First-principles data

TiMoSe3Te (space group P21/m, no. 11), +1% [100] uniaxial strain, lateral dimensions fixed
functional: DFT (LDA)
density of states within about 0.4 eV of the Fermi level: 0.370 states/eV per atom
energy relative to the unstrained cell: 1.093 meV/atom
uniaxial stress, positive in tension: 1.556 GPa

CuGd2O4 (space group I4/mmm, no. 139), under biaxial strain of -1.5% in the (001) plane
functional: DFT-PBE
strain normal to the (001) plane: 0.779 %

cubic K3Sb (space group Fm-3m), at 4 GPa
functional: DFT (r2SCAN)
electron effective mass: 0.20 m_e

beta-LiPb (space group Pm-3m)
functional: DFT (r2SCAN)
bulk modulus: 36 GPa

InC (space group P63/mmc, no. 194)
functional: vdW-DF2
remark: doubtful: it relaxed to a cell whose proportions differ from the given one's by over 8%; without LO-TO splitting
highest zone-center phonon: 434 cm-1

Re2SSe2Te (space group P3m1, no. 156)
functional: PBE+D3(BJ)
density of states within about 0.2 eV of the Fermi level: 0.751 states/eV per atom

CrW4N5 (space group I4/m, no. 87), under 3 GPa
functional: DFT-PBEsol
density of states within about 0.2 eV of the Fermi level: 0.302 states/eV per atom
largest spin moment on one atom: 2.763 μB

BaSrTi2O6 (space group Pmm2), at 3 GPa
functional: DFT-PBEsol
lowest optical phonon at the zone centre (negative if imaginary): -35.27 cm⁻¹
mean electronic relative permittivity: 6.402
long-wavelength refractive index (mean over directions): 2.530
expt.: Ba0.5Sr0.5TiO3 (alloy, Pm-3m): electronic permittivity = 5.37 (298 K, square of refractive index, film deposited at 0% OMR, refractive index squared), refractive index = 2.45 (film, at 470 nm, 298 K)

B20 CoSi (space group P213), -1% uniaxial strain along [001]
functional: MACE-MPA-0 (machine-learned potential)
volume: 10.7 Å³/atom

ZrSSe, atomically thin sheet
functional: hybrid DFT (HSE06)
remark: doubtful
ionization potential: 6.41 eV

ReBaO3 (space group P63mc, no. 186), under biaxial strain of -2% in the (0001) plane
functional: DFT-PBE
density of states within about 0.2 eV of the Fermi level: 0.456 states/eV per atom

TiZrNbO6 (space group P3m1, no. 156)
functional: DFT-PBE
density: 5.811 g/cm³
mean distance to the nearest neighbour: 2.108 Å
lattice constant a: 3.554 Å
lattice constant c: 8.569 Å
mean distance from the Nb site to its 8 nearest neighbours: 2.134 Å

rock-salt NaI, uniaxial [111] strain of -1.5%
functional: HSEsol
calculated smallest direct gap: 4.593 eV
expt.: unstrained NaI (Fm-3m): band gap = 5.9 eV

PdCo (space group C2/m, no. 12), under biaxial strain of -0.5% in the (100) plane
functional: DFT-PBE
magnetic moment: 1.10 μB/atom
expt.: unstrained PdCo (alloy, Fm-3m): saturation moment per atom = 1.165 μB (magnetic induction)

PbZnS2 (space group P4mm, no. 99), under 1 GPa
functional: rev-vdW-DF2
calculated band gap: 0.00 eV

Ti4C3N (space group Pm-3m, no. 221)
functional: SevenNet-0 (machine-learned potential)
volume: 10.0 Å³/atom

WSeS (space group P-3m1, no. 164)
functional: HSE06@PBE
calculated smallest direct gap: 1.417 eV
expt.: WSeS (alloy, P63/mmc): optical gap = 1.77 eV (1 layer, micro-photoluminescence peak)

Zr2TiGeO8 (space group Cm), at 5 GPa
functional: DFT (r2SCAN)
longest distance from O to its first shell of neighbours: 2.172 Å
change in volume: -2.966 %

δ-MoN (space group P63mc), -3.6% biaxial strain in the (0001) plane
functional: DFT-PBE
strain normal to the (0001) plane: 2.288 %

Hg5S3Se2 (space group R3m, no. 160)
functional: MACE-MPA-0 (machine-learned potential)
bulk modulus: 44 GPa

c-BP, (001)-plane biaxial strain: +2.25%, cell clamped out of plane
functional: DFT-PBE
lowest optical phonon at the zone centre (negative if imaginary): 762.5 cm⁻¹
mean electronic relative permittivity: 9.201
expt.: unstrained BP (zinc-blende, F-43m): electronic permittivity = 8.2

ZrHfSe6, atomically thin sheet, under an in-plane biaxial strain of +2%
functional: DFT-PBEsol
energy relative to the unstrained cell: 6.909 meV/atom
mean in-plane stress, positive in tension: 2.208 N/m

Mn2OSe (space group R-3m, no. 166), under 5 GPa
functional: DFT-PBEsol
magnetic moment: 1.97 μB/atom

Cu3HgMgS5 (space group R3m, no. 160)
functional: DFT-PBEsol
density: 4.952 g/cm³
mean distance to the nearest neighbour: 2.276 Å
lattice constant a: 3.759 Å
lattice constant c: 47.33 Å
mean distance from the Cu site to its 4 nearest neighbours: 2.255 Å

ReHfS2Se2 (space group P-6m2, no. 187)
functional: DFT (LDA)
density of states within about 0.2 eV of the Fermi level: 0.447 states/eV per atom

Sn6SSe5 (space group C2/m, no. 12)
functional: PET-OMat-S (machine-learned potential)
remark: without LO-TO splitting
highest zone-center phonon: 150 cm-1

TiZrHf2O8 (space group R3m, no. 160), under 2 GPa
functional: DFT (r2SCAN)
calculated smallest direct gap: 2.428 eV

As2S3, atomically thin sheet, +2% in-plane uniaxial strain perpendicular to the shortest lattice vector
functional: PET-MAD-S 1.6 (machine-learned potential)
remark: doubtful: it relaxed to a cell whose proportions differ from the given one's by over 8%; without LO-TO splitting
highest zone-center phonon: 390 cm-1

AuCu3In4 (space group P3m1)
functional: MACE-MPA-0 (machine-learned potential)
volume: 19.8 Å³/atom

TiHfSrBaO6 (space group F-43m, no. 216)
functional: PW91
remark: doubtful: it includes the strain energy of another functional's geometry
formation energy: -3.49 eV/atom

Dy4FeCd (space group F-43m)
functional: DFT-PBE
lattice constant a: 13.42 Å

ZnNi4 (space group R-3m, no. 166), uniaxial [0001] strain of -1.6%
functional: DFT-PBE
density of states within about 0.2 eV of the Fermi level: 1.404 states/eV per atom
spin polarisation near the Fermi level: -62.99 %
largest spin moment on one atom: 0.619 μB
energy relative to the unstrained cell: 2.425 meV/atom
uniaxial stress, positive in tension: -4.420 GPa